DFT results

orthorhombic CoNiGe$_{2}$ (space group Pmc2$_{1}$, No. 26), (010) surface, 17.8 Å thick film by GGA-PBE -> work function 4.41 eV
CdI2-type platinum diselenide, 2D slab, 4-layer by PBE+D3(BJ) -> work function 4.74 eV
GeIn$_{2}$Te$_{4}$, 2D slab by LDA -> work function 5.31 eV
trigonal PdNi$_{2}$ (space group P$\bar{3}$m1, No. 164), (11$\bar{2}$0) surface, 3.9 Å thick film by GGA-PBEsol -> work function 4.72 eV
Ag, (0001) film, about 7 Å thick, with Au for the outermost Ag by r²SCAN+rVV10 (remark: doubtful) -> work function 5.13 eV
fcc copper, (111) surface, 10.3 Å thick film by GGA-PBEsol -> work function 4.93 eV; vs measured: work function 4.94 eV (fcc, (111) face, photoemission spectral width with He I)
1T-rhodium ditelluride, (11$\bar{2}$0) surface, 9.8 Å thick film by GGA-PBEsol -> work function 4.87 eV
tetragonal TiNiCuZn (space group P4mm, No. 99), (110) surface, 4.3 Å thick film by GGA-PBE -> work function 4.21 eV